* potassium bismuth hafnium oxide (KBiHf2O6) (space group Amm2), under 15 GPa: B3LYP calculated smallest direct gap 5.969 eV
* YMn6Sn6 (space group P6/mmm): r2SCAN largest spin moment on one atom 2.720 μB; vs measured: ordered moment 2.15 μB (powder, for Mn, 2 K, neutron diffraction)
* AlP (space group P63/mmc): GFN1-xTB (tight binding) volume 21.0 Å³/atom
* Sb2SSeI2 (space group Pmn21), -2% biaxial strain in the (001) plane: PBE+D3(BJ) mean electron effective mass 0.28 m_e
* La2MnNiO6 (space group P21/c): PBE+U net magnetic moment 0.50 μB/atom; vs measured: saturation moment per atom 0.424 μB (polycrystal, magnetisation at 5 K and 5 T)
* sodium lead iodide (NaPbI3) (space group Pm-3m): MS2 volume 48.7 Å³/atom
* Zn4S3O (space group Cm), +2.4% biaxial strain parallel to (010): PBEsol volume 17.7 Å³/atom
* LaTiAl2O6 (space group I-42m): r2SCAN largest spin moment on one atom 0.892 μB
* VReS2Te2 (space group Pm): PBE+D3(BJ) mean distance from the V site to its 6 nearest neighbours 2.518 Å
* orthorhombic LaInO3, [010] axis strained uniaxially by +0.75%: PBE hole mass (harmonic mean over directions) 1.097 m_e, energy relative to the unstrained cell 0.237 meV/atom, uniaxial stress, positive in tension 0.844 GPa
* calcium neodymium iron oxide (CaNd2FeO6) (space group R-3): MACE-MPA-0 (machine-learned potential) lowest optical phonon at the zone centre (negative if imaginary) 112.5 cm⁻¹
* Al2PAs (space group P-4m2): PET-OMAD-S (machine-learned potential) volume 21.6 Å³/atom
* Al3P2As (space group P3m1): MACE-MPA-0+D3(BJ) (machine-learned potential) bulk modulus 98 GPa
* chalcopyrite MgGeAs2, lattice parameters set to MgSiAs2 values: r2SCAN+D3(BJ) mean electron effective mass 0.34 m_e
* Cs3LuI3Br3 (space group R3m), under 1 GPa: PET-OMat-S (machine-learned potential) volume 48.2 Å³/atom
* Ti3MnNi2Ge3 (space group Amm2): PBE lattice constant a 3.660 Å, lattice constant b 10.92 Å, lattice constant c 6.358 Å
* InGa2P3 (space group P3m1), -2.4% biaxial strain in the (11-20) plane: PBE lowest optical phonon at the zone centre (negative if imaginary) 53.22 cm⁻¹
* ScGaN2 (space group P4/mmm), +4.5% biaxial strain in the (001) plane, other dimensions held: PBE mean distance to the nearest neighbour 2.219 Å, shortest distance from Sc to its first shell of neighbours 2.219 Å, longest distance from Sc to its first shell of neighbours 2.302 Å
* scandium tantalum niobium nitride (Sc2TaNbN4) (space group P-6m2), ordered P-6m2 structure with 20% unlike-atom pairs: RPBE (remark: doubtful: it includes the strain energy of another functional's geometry) energy relative to the P-6m2 order with 40% unlike pairs 181.1 meV/atom
* hafnium tungsten oxide (HfWO5) (space group Pm): PET-OMat-S (machine-learned potential) bulk modulus 117 GPa
* Mg4TiSiO8 (space group F-43m): PBE0 calculated band gap 7.26 eV
* iron aluminum fluoride (FeAl2F9) (space group P-3m1): PET-OMat-S (machine-learned potential) volume 13.0 Å³/atom
* Ir-Rh compound IrRh2 (space group P-3m1), -0.8% biaxial strain parallel to (0001): PBE strain normal to the (0001) plane 0.441 %
* Cd2SSe (space group P4/nmm): LDA (remark: doubtful) density of states within about 0.2 eV of the Fermi level 0.136 states/eV per atom